compound; symmetry; system; functional; mean atomic volume [Å^3/atom]; experimental value
Ag2CdZrSSe3; Amm2; -; r2SCAN; 27.3; -
C16H16N2Se4; P-1; -; rVV10; 11.1; -
NdHgPO; R-3m; -; MACE-MPA-0 (machine-learned potential); 20.4; -
Sr3MnFeO7; I4mm; -; PBEsol; 11.9; -
KUF6; R-3; -; PBEsol; 16.8; -
MoH3F3; R3m; -; r2SCAN+rVV10; 8.2; -
GeP; Cmc21; -; rev-vdW-DF2; 21.9; GeP (C2/m): volume 20.75 Å³/atom (90 K, diffraction)
Fe6Cu3PdIr2; P4/mmm; -; PET-OMat-S (machine-learned potential); 12.7; -
Cd4SSe2Te; Pmm2; at 2 GPa; MACE-MPA-0 (machine-learned potential); 29.3; -
Pt8Zr; I4/mmm; -; GFN1-xTB (tight binding); 18.0; -
Cd6S5Se; C222; -; r2SCAN; 25.9; -
ordered GaP0.2Sb0.8; I-4; at 3 GPa; r2SCAN; 25.7; -
ordered GaTe0.5Se0.5; P3m1; P3m1 order with 0% unlike pairs; HSE06+D3; 27.8; -
C4Cl3CoO4Si; R3; -; rVV10; 18.7; -
Sc2PAlO6; R3; -; SevenNet-l3i5 (machine-learned potential); 11.6; -
RbTaP2O8; C2/m; +0.5% uniaxial strain along [001]; PET-MAD-S 1.6 (machine-learned potential); 15.9; -
LuRu2GaC; Cmcm; -; PET-OMat-S (machine-learned potential); 15.0; -
MgCdBe2Se4; P3m1; -; PBEsol; 21.7; -
MAX-phase Mo2GaC; -; -0.8% uniaxial strain along [0001]; MS0; 13.1; -
Cd2Hg4S3Se3; Cm; -1.6% biaxial strain in the (100) plane; PET-MAD-S 1.6 (machine-learned potential); 27.4; -
Bi4SiS4; Cc; -; PBEsol; 26.7; -
Fe7Ni2; P-3m1; +1.2% biaxial strain in the (0001) plane; PET-OMat-S (machine-learned potential); 11.7; -
ordered Hf0.75Zr0.25N; Pm-3m; -; LAK; 11.9; -
Pb2ZnHgTe4; Cmmm; -; PBEsol; 30.5; -